At the r²SCAN+D3(BJ) level, Al1 Cu4 Pt3 (R3m) shows a volume of 13 Å³/atom.

According to MGGAC, a sheet of CaMgP2Se6 (R3) (4 layers) has an electron affinity of 3.9 eV.

According to PET-OMAD-S (machine-learned potential), As1 Hf1 Mo1 Si7 W2 (Amm2) (close dopant pair) has an interaction energy of the pair (negative for attraction) of -0.071 eV.

At the DFT-HSE06 level, As_Te (next to 3 In) in Ag1 In5 Te8 (P-42m) (1/16 substitution) (remark: doubtful) shows a calculated widest gap near the Fermi level of 0.826 eV. Measurements on undoped Ag1 In5 Te8 (P-42m) find a band gap of 1.11 eV (optical).

At the DFT-PBEsol level, a (001) film of As1 La5 P4 (roughly 11 Å in thickness, a {110} face of the cubic parent, outermost lanthanum substituted with scandium) shows a density of states within about 0.2 eV of the Fermi level of 0.614 states/eV per atom.

According to PET-MAD-S 1.6 (machine-learned potential), Cs1 F1 S2 Th1 (P2_1/m) (remark: without LO-TO splitting) has a highest zone-center phonon of 461 cm-1.

At the DFT-HSE06 level, Ge_In in tetragonal silver indium sulfide (1/8 substitution) shows a calculated widest gap near the Fermi level of 1.085 eV and a calculated gap between filled and empty levels of 0.000 eV. In the lab, undoped AgInS2 (chalcopyrite, I-42d) shows a band gap of 1.9 eV (direct, at unspecified low temperature, electroreflectance).

At the DFT-r2SCAN level, Co2 Mg1 Zr3 (P4/mmm) shows a magnetic moment of 0.4 μB/atom.

At the DFT-r2SCAN level, Ga2 Po2 Te2 Zn1 (C2) shows a calculated band gap of 0.5 eV.

According to DFT-PBEsol, V_Ba^{×} (9-fold site) in Ba3 O6 Ti2 (I4/mmm) (44-site supercell, all Δμ = 0 relative to the elemental phases) has a formation energy of 1.7 eV.

At the WC level, a (010) slab of Sb1 Sc1 Te3 (Pnma) (6.3 Å thick film) (remark: doubtful: it includes the strain energy of another functional's geometry) shows a surface energy of 0.6 J/m2.

At the r²SCAN+SOC level, Ag4 Au1 (I4/mmm) (remark: doubtful: it includes the strain energy of another functional's geometry) shows a formation energy of 0.0 eV/atom.